[MACE-MPA-0 (machine-learned potential)] rhombohedral intermetallic Co₄PtRh₃ (R3m), pressure: 10 GPa: atomic volume = 12.6 Å3/atom
[PET-MAD-S 1.6 (machine-learned potential)] YAu2GaAl (P4/nmm), -0.8% biaxial strain in the (001) plane: atomic volume = 19.3 Å3/atom
[r²SCAN] orthorhombic barium copper oxide (Ba₂CuO₃) (Immm), -2.4% strain applied along the [010] axis: atomic volume = 16.9 Å3/atom
[GGA-PBEsol] WO3 (P-421m), +1.5% biaxial strain in the (110) plane: atomic volume = 14.2 Å3/atom; vs expt.: unstrained WO3 (P21/c): volume = 13.24 Å³/atom (diffraction)